{"formula": "AuGaPAs", "sg": "R3m", "xc": "DFT-r2SCAN", "remark": "doubtful: it includes the strain energy of another functional's geometry", "formation energy per atom [eV/atom]": -0.1}
{"formula": "Cs2Cd2Cl3Br3", "sg": "P-6m2", "xc": "DFT-PBEsol", "remark": "doubtful: it includes the strain energy of another functional's geometry", "formation energy per atom [eV/atom]": -1.5}
{"formula": "NbP2", "sg": "C2/m", "xc": "DFT-PBE", "remark": "doubtful: it includes the strain energy of another functional's geometry", "formation energy per atom [eV/atom]": -0.7}
{"formula": "Cd4Hg4Te3SSe4", "sg": "R3m", "xc": "PBE+D3", "remark": "doubtful: it includes the strain energy of another functional's geometry", "formation energy per atom [eV/atom]": -0.3}
{"formula": "InAlO3", "sg": "C2/m", "xc": "DFT-PBE", "remark": "doubtful: it includes the strain energy of another functional's geometry", "formation energy per atom [eV/atom]": -2.2}
{"formula": "Cd8ZnHg3S2Se10", "sg": "P1", "xc": "PET-OMat-S+D3(BJ) (machine-learned potential)", "formation energy per atom [eV/atom]": -0.5}
{"formula": "ZnAl2Se4", "sg": "I-4", "xc": "DFT-PBEsol", "formation energy per atom [eV/atom]": -0.8}
{"formula": "ZrTiC", "sg": "R3m", "xc": "PET-OMAD-S (machine-learned potential)", "formation energy per atom [eV/atom]": -0.7}
{"formula": "double perovskite Ca3WO6", "xc": "DFT-PBEsol", "formation energy per atom [eV/atom]": -2.9, "experiment": "formation enthalpy -2930.5 kJ/mol, or -3.0372 eV/atom (298 K)"}
{"formula": "HfTi2N3", "sg": "I4/mmm", "xc": "PET-OMat-S (machine-learned potential)", "formation energy per atom [eV/atom]": -1.8}
{"formula": "ZrMo2N3", "sg": "Cmc21", "xc": "PET-MAD-S 1.6 (machine-learned potential)", "formation energy per atom [eV/atom]": -0.9}
{"formula": "In3AlGa2Se6", "sg": "Cm", "xc": "PBE+D3(BJ)", "formation energy per atom [eV/atom]": -0.5}
{"formula": "Na3AsS4", "sg": "P-421c", "xc": "PBE+D3", "formation energy per atom [eV/atom]": -0.9}
{"formula": "SrSi2", "sg": "P4132", "xc": "DFT (LDA)", "remark": "doubtful: it includes the strain energy of another functional's geometry", "formation energy per atom [eV/atom]": -0.4, "experiment": "SrSi2 (I41/amd): formation enthalpy -120.9 kJ/mol, or -0.4177 eV/atom (298 K, Knudsen effusion mass spectrometry and weight loss)"}
{"formula": "rhombohedral LaAlO3", "sg": "R-3c", "xc": "DFT (LDA)", "remark": "doubtful: it includes the strain energy of another functional's geometry", "formation energy per atom [eV/atom]": -3.7, "experiment": "formation enthalpy -1801.6 kJ/mol (perovskite, 298 K)"}
{"formula": "Cu3In2AlO6", "sg": "C2/m", "xc": "DFT-PBE", "remark": "doubtful: it includes the strain energy of another functional's geometry", "formation energy per atom [eV/atom]": -1.3}